First-principles data

LaInTe2 [R3m] / PBEsol (remark: without LO-TO splitting) / highest-frequency Γ mode without LO–TO splitting: 132 cm-1
La2PdIrMg4 [Amm2], on the lattice of La2PdIrIn4 / r²SCAN / electronic DOS in a window of about ±0.2 eV centered on the Fermi energy: 0.639 states/eV per atom
tetragonal NaSr2SbO [P4/mmm, #123] / MACE-MPA-0 (machine-learned potential) / Hill shear modulus: 30.95 GPa / Hill-averaged Young's modulus: 75.31 GPa / single-crystal elastic constant C11: 84.45 GPa / single-crystal elastic constant C12: 29.09 GPa / single-crystal elastic constant C13: 24.31 GPa / single-crystal elastic constant C33: 75.68 GPa
trigonal KNaAsH [P3m1, #156] / MACE-MPA-0 (machine-learned potential) / frequency of the lowest Γ-point optical mode (negative values denote imaginary frequencies): 60.52 cm-1
tetragonal BaLa2Hg3 [P4/mmm, #123] / HSE06 / frequency of the lowest Γ-point optical mode (negative values denote imaginary frequencies): 38.50 cm-1
orthorhombic ordered Ta0.75Nb0.25W [Cmmm, #65] / HSE06 / theoretical band-gap energy: 0.00 eV
2H-silver gallate / PET-OMAD-S+D3(BJ) (machine-learned potential) / volume: 11.7 Å³ per atom [expt.: AgGaO2 (Pna21): volume = 13.59 Å³/atom (293 K, diffraction)]
hexagonal ZrPtZn [P-62m, #189] / HSE06 / theoretical band-gap energy: 0.00 eV
orthorhombic Nb4Pd [Fmmm, #69] / r²SCAN / volume: 17.3 Å³ per atom
cubic BaMoO3, -2% strain applied along the [111] axis / PBEsol / electronic DOS in a window of about ±0.2 eV centered on the Fermi energy: 0.361 states/eV per atom / E_strained − E_unstrained: 3.918 meV atom⁻¹ / uniaxial normal stress (compression negative): -4.736 GPa
rhombohedral Y3AlN4 [R3m, #160] / WC / volume: 16.1 Å³ per atom
tetragonal Y3Co2Ga [P4/mmm, #123], -0.75% biaxial strain parallel to (001) / r²SCAN / theoretical band-gap energy: 0.00 eV
tetragonal Mo2Ge [P4/nmm, #129], using the Ti2Ge cell parameters / LDA / theoretical band-gap energy: 0.00 eV
trigonal InSn2Te3 [P-3m1, #164] / LDA / volume: 30.0 Å³ per atom
tetragonal AgCuAl [I4mm, #107] / HSE06 / theoretical band-gap energy: 0.00 eV
cubic Ba3SnTe4 [Pm-3m, #221] / PBEsol / incompressibility: 34 GPa
Ru2AlSi [Fm-3m] / LDA / volume: 12.4 Å³ per atom
cubic MgRuCoSi [F-43m, #216] / HSE06 / electronic DOS in a window of about ±0.2 eV centered on the Fermi energy: 0.247 states/eV per atom / ⟨v_F⟩: 8.976 10⁵ m/s
hexagonal AlCu [P6/mmm, #191], +1.2% strain applied along the [1-100] axis / EAM (force field) / E_strained − E_unstrained: 0.620 meV atom⁻¹ / uniaxial normal stress (compression negative): 1.125 GPa
VPt [P4/mmm], -2% biaxial strain in the (001) plane / r²SCAN (remark: without LO-TO splitting) / highest-frequency Γ mode without LO–TO splitting: 236 cm-1
orthorhombic YCoAl2 [Cmcm, #63] / PBEsol / electronic DOS in a window of about ±0.2 eV centered on the Fermi energy: 0.756 states/eV per atom
orthorhombic MoAlSi [Fdd2, #43] / PBEsol+DMFT / largest long-lived d-shell local moment in the paramagnetic state: 0.176 Bohr magnetons / maximum equal-time d-shell moment: 1.734 Bohr magnetons / m*/m_band: 1.123
orthorhombic CdHg2Se3 [Cmc21, #36] / r²SCAN / Γ-point frequency of the computational cell's topmost phonon branch: 184.6 cm-1
monoclinic HfNbMo2 [Pm, #6] / r²SCAN / volume: 17.4 Å³ per atom
InFeNAs [R3m] / HSE12s / theoretical band-gap energy: 0.00 eV
orthorhombic cadmium diphosphide, -1.5% strain along [010], no Poisson relaxation / PBEsol (remark: without LO-TO splitting) / highest-frequency Γ mode without LO–TO splitting: 465 cm-1 [expt.: unstrained CdP2 (P43212): highest zone-centre phonon = 465.7 cm⁻¹ (single crystal, infrared reflectance)]
trigonal Y2O2Te (yttrium oxytelluride) [P-3m1, #164] / HSE06 (remark: doubtful) / electron effective mass m*: 0.42 m_e
tetragonal BaSr3Cl4I4 [I4mm, #107], using the BaSr3Cl4Br4 cell parameters / r²SCAN / frequency of the lowest Γ-point optical mode (negative values denote imaginary frequencies): 29.39 cm-1 / average high-frequency dielectric constant: 3.552 / zero-frequency electronic refractive index (directional average): 1.885 / birefringence n_∥ − n_⊥ relative to the optic axis: -0.059
LiSbS [C2/m], at 3 GPa / PET-OMAD-S (machine-learned potential) (remark: without LO-TO splitting) / highest-frequency Γ mode without LO–TO splitting: 474 cm-1
tetragonal Ba2SrNBi [P4/mmm, #123] / PET-MAD-S 1.6+D3(BJ) (machine-learned potential) / single-crystal elastic constant C44: 34.86 GPa / isotropic Poisson ratio (VRH): 0.212 / longitudinal sound velocity v_l (polycrystalline): 3.709 km/s / polycrystalline shear wave velocity: 2.241 km/s / Debye temperature Θ_D from the average sound velocity: 234.1 K
trigonal RbMgSbI6 [P312, #149] / LDA / theoretical band-gap energy: 2.46 eV
orthorhombic W3Ag [Immm, #71] / HSE06 / theoretical band-gap energy: 0.00 eV